Simulation summary

crystal & space group & case & method & result & experiment \\
\hline
chalcopyrite silver gallium sulfide & I$\bar{4}$2d, No. 122 & - & HSE06 hybrid DFT & volume 21.8 Å³/atom & volume = 21.15 Å³/atom (diffraction) \\
PtNiGeSi & Pmm2, No. 25 & pressurized to 7.5 GPa & SOGGA & volume 13.0 Å³/atom & - \\
TeAsCl & P6$_{3}$mc, No. 186 & uniaxially strained by +1.2% along [1$\bar{1}$00] & HSE06+D3 & lowest optical phonon at the zone centre (negative if imaginary) 19.75 cm⁻¹ & - \\
Ba$_{4}$CaS$_{5}$ & R$\bar{3}$m, No. 166 & - & HSE06 hybrid DFT & volume 30.8 Å³/atom & - \\
Ge$_{6}$SiO$_{8}$ & F$\bar{4}$3m, No. 216 & - & DFT (PBEsol) & computed smallest direct gap 2.469 eV & - \\
In$_{2}$Al$_{5}$P$_{3}$As$_{4}$ & R3m, No. 160 & uniaxially strained by -4.5% along [0001] & r2SCAN meta-GGA & lowest optical phonon at the zone centre (negative if imaginary) 37.80 cm⁻¹; mean electronic relative permittivity 8.416; long-wavelength refractive index (mean over directions) 2.901 & - \\
Zr$_{4}$SeS$_{3}$ & I4mm, No. 107 & - & vdW-DF3-opt1 & volume 18.2 Å³/atom & - \\
Ta$_{2}$FeCoPd$_{4}$ & Cmmm, No. 65 & - & HSE06 hybrid DFT & volume 14.8 Å³/atom & - \\
SrCu$_{2}$Ga & C2/m, No. 12 & - & vdW-DF2 & formation energy -0.29 eV/atom & - \\
Sc$_{4}$TiO$_{4}$ & I4/m, No. 87 & - & r2SCAN meta-GGA & volume 11.9 Å³/atom & - \\
Zr6Cr3CuIr2 & Cmmm & - & DFT (PBEsol) & bulk modulus 160 GPa & - \\
MgPdGa & P$\bar{6}$m2, No. 187 & - & HSE06 hybrid DFT & density of states within about 0.2 eV of the Fermi level 0.226 states/eV per atom; mean Fermi velocity 11.09 10⁵ m/s & - \\